compound	space group	system	method	remark	result	experiment
orthorhombic AlNi5	Cmmm, No. 65	-	DFT (r2SCAN)	-	computed band gap 0.0 eV	-
monoclinic C4H7BrINS2	Cc, No. 9	-	DFT-PBEsol	-	E_form -0.2 eV atom⁻¹	-
rhombohedral Ca2Cu3Zn	R-3m, No. 166	-	MS0	-	computed band gap 0.0 eV	-
triclinic TaV5Nb	P-1, No. 2	-	DFT (r2SCAN)	-	volume per atom 15 Å³/atom	-
rhombohedral RbPbBr3	R-3c, No. 167	-	DD-RSH-CAM	-	computed band gap 3.6 eV	-
hexagonal BaIn2	P6/mmm, No. 191	-	DFT-PBEsol	-	DOS near E_F (about ±0.2 eV) 0.688 states/eV per atom; average electron speed at the Fermi level 5.627 10⁵ m/s; Hill shear modulus 18.95 GPa; Young's modulus E in the Hill approximation 46.72 GPa; C11 78.31 GPa; C12 19.96 GPa	-
monoclinic SnReS4	P2/m, No. 10	in the SnReSe4 lattice	DFT (r2SCAN)	-	DOS near E_F (about ±0.2 eV) 0.365 states/eV per atom; DOS spin polarization near E_F 31.45 %; largest local magnetic moment (spin contribution) 2.242 μB	-
trigonal Hg5ZnSTe5	P3m1, No. 156	-	DFT (r2SCAN)	-	E_form -0.2 eV atom⁻¹	-
YbLa2O4I	P4/mmm	-	DFT-PBEsol	without LO-TO splitting	highest phonon wavenumber at q = 0 (without LO–TO splitting) 477 1/cm	-
NaTlO	Pmmn	-	MACE-MPA-0 (machine-learned potential)	doubtful: it relaxed to a cell whose proportions differ from the given one's by over 8%	Hill shear modulus 11.25 GPa; Young's modulus E in the Hill approximation 27.63 GPa; ν (Hill average) 0.228; polycrystalline longitudinal sound velocity 2.292 km/s; v_t (polycrystal) 1.361 km/s; θ_D from the mean sound velocity 159.7 K	-
Mg3SnSi2O8	C2/m	-2% biaxial strain in the (100) plane	DFT-PBEsol	-	volume per atom 12 Å³/atom	-
La2Se2HF	P-6m2	-	PET-MAD-S 1.6+D3(BJ) (machine-learned potential)	-	B_0 77 GPa	-
rhombohedral La2NiVO6	R-3, No. 148	under 3 GPa	DFT (LDA)	-	magnetic moment per atom 0.1 μ_B/atom	-
trigonal TaNbVN3	P3m1, No. 156	+1.5% biaxial (0001) strain at constant perpendicular cell length	r²SCAN-L	-	DOS near E_F (about ±0.2 eV) 0.099 states/eV per atom	-
hexagonal In4SiC4	P6_3mc, No. 186	-	DFT-PBEsol	-	volume per atom 15 Å³/atom	-
monoclinic MnCo2Pt5Ni2	P2/m, No. 10	-	SevenNet-0 (machine-learned potential)	-	E_form -0.1 eV atom⁻¹	-
L21 ZrPd2In	-	-	DFT (r2SCAN)	-	B_0 153 GPa	-
IrPt5	C2/m	at 8 GPa	HSE12	-	computed band gap 0.0 eV	-
Sn2MnTe4	C2/m	spins 120° spiral	hybrid DFT (HSE06)	-	computed band gap 0.0 eV	-
VSn2PtS8	P2/m	-	PBEsol+DMFT	-	maximum PM-phase persistent d-shell moment 1.004 μB; instantaneous d-shell moment (maximum over sites) 1.936 μB; mass enhancement m*/m 2.023	-
K3Ba6SbP2O3	C2/m	-	DFT-PBEsol	-	volume per atom 28 Å³/atom	-
trigonal Ta2SiSeTe	P3m1, No. 156	-	rev-vdW-DF2	-	min. optical phonon freq. at Γ (imag. as negative) 86.16 1/cm	-
tetragonal Cs2ScI5	P4/mmm, No. 123	-0.75% strain applied along the [001] axis	hybrid DFT (HSE06)	-	a-axis length 8.479 Å; c-axis lattice parameter 5.736 Å; calculated density 3.807 g/cm3; mean NN distance 3.192 Å; shortest I–neighbor distance in the first coordination shell 2.868 Å; maximum first-shell bond length around iodine 2.874 Å	-
orthorhombic Ti2F3Br3	Amm2, No. 38	-	rev-vdW-DF2	-	calculated density 3.548 g/cm3; mean NN distance 2.210 Å; a-axis length 5.379 Å; b-axis length 10.26 Å; c-axis lattice parameter 6.658 Å; average distance from the F site to its 2 nearest neighbors 2.023 Å	-
Ba2HfGeO6	P4/mmm	-	PET-OMat-S (machine-learned potential)	-	volume per atom 14 Å³/atom	-
trigonal HfPtS4	P-3m1, No. 164	-	B3PW91	-	computed band gap 1.5 eV	-
tetragonal USiS	P4/nmm, No. 129	+2.4% equibiaxial strain in (001)	DFT-PBEsol	-	a-axis length 3.800 Å; c-axis lattice parameter 7.753 Å; calculated density 8.844 g/cm3; mean NN distance 2.706 Å; shortest S–neighbor distance in the first coordination shell 2.716 Å; maximum first-shell bond length around sulfur 2.732 Å	unstrained USiS (P4/nmm): a = 3.767, c = 8.285 Å (diffraction); unstrained USiS (tetragonal, P4/nmm): density 8.42 g/cm³ (calculated from X-ray cell)
rhombohedral Pb5Cd2Se2Te5	R3m, No. 160	-	MACE-MPA-0 (machine-learned potential)	-	B_0 42 GPa	-
monoclinic C10H8N2	P2_1/c, No. 14	-	PBEsol+D3(BJ)	doubtful	orientationally averaged effective hole mass (harmonic average) 4.870 mₑ	-
trigonal Al3Ga3P2As4	P3m1, No. 156	-	DFT-PBEsol	-	orientationally averaged effective hole mass (harmonic average) 0.203 mₑ	-
hexagonal YAgSi	P-62m, No. 189	in the LuAgSi lattice	SCAN	-	DOS near E_F (about ±0.2 eV) 0.140 states/eV per atom	-
tetragonal Pb3CdS4	P4/mmm, No. 123	-	DFT (r2SCAN)	-	a-axis length 4.167 Å; c-axis lattice parameter 11.63 Å; calculated density 7.088 g/cm3; mean NN distance 2.792 Å	-